Ba2AlSbO6 (#123), neutral O vacancy (VO) (next to 2 Sb), pure-element reservoirs, 30-atom supercell by LDA (remark: doubtful: it includes the strain energy of another functional's geometry) → defect formation energy 3.95 eV
Cd2ZnS2Se (#119) by HSE06@PBE → computed energy gap 1.98 eV
wurtzite cadmium selenide, (10-10) slab, 7.5-Å-thick slab by GGA-PBEsol → IP 5.70 eV [measured: CdSe (P63mc): ionisation energy 6.62 eV (photoemission)]
SrCaF4 (#123), Bi dopant on a Ca site (BiCa), substitution level 1/4 by RPBE+D3 → computed width of the largest electronic gap close to EF 4.338 eV, computed electronic gap between occupied and empty levels 0.983 eV
CSi3 (#115), Co dopant on a Si site (CoSi) (next to 2 C), substitution level 1/24 by BLYP → electronic DOS in a window of about ±0.4 eV centered on the Fermi energy 0.235 states/eV per atom
K6Si2O7 (#14), neutral K vacancy (VK) (site 2 of 3), pure-element reservoirs, 30-atom supercell by MACE-MPA-0+D3(BJ) (machine-learned potential) → defect formation energy 2.22 eV
Cd3ZnSe2Te2 (#156), Ga dopant on a Zn site (GaZn), substitution level 1/4 by r²SCAN (remark: doubtful: the moment doesn't fit the electron count, so bands are partly filled on this k-mesh) → total spin magnetic moment of the cell 0.556 μB, max. atomic spin moment ms 0.124 μB
L10 NiPt (P4/mmm), (110) surface, 7.6 Å film by LDA → net magnetic moment μ 0.36 Bohr magnetons per atom
Sn3GeO8 (#12), Sb dopant on a Sn site (SbSn) (site 1 of 2), substitution level 1/12 by r²SCAN → lattice parameter a 9.320 Å, unit cell dimension b 6.271 Å, lattice parameter c 4.705 Å, average distance from the dopant site to its 6 nearest neighbors 2.011 Å, change in average atomic volume 0.960 %
PbSi7 (R3m), (11-20) surface, 3.9 Å film by PET-OMAD-S (machine-learned potential) → surface energy per unit area 0.87 J/m2
MoCoNiSi6 (#107), (100) slab, 7.3-Å-thick slab by GGA-PBE → mean nearest-neighbour (NN) spacing 2.344 Å, height difference between the highest and lowest nuclei in the film 5.872 Å, minimum distance between any two atoms 2.287 Å
FeNi3B2 (#42) by SevenNet-l3i5 (machine-learned potential) (remark: without LO-TO splitting) → highest Γ-point phonon frequency 511 cm-1
ScZrCu2 (#123), (110) slab, 9.0-Å-thick slab by r²SCAN → work function φ 3.68 eV
B1 aluminum nitride by WC → computed energy gap 4.34 eV [measured: AlN (P63mc): band gap 6.28 eV]
Ge3Si (R3m), Al substituting for Ge (next to 4 Ge), 1 in 48 by GGA-PBE → substitutional energy 0.22 eV
Ba4S3O (#221) by LDA (remark: doubtful: it includes the strain energy of another functional's geometry) → ΔEf -2.22 eV per atom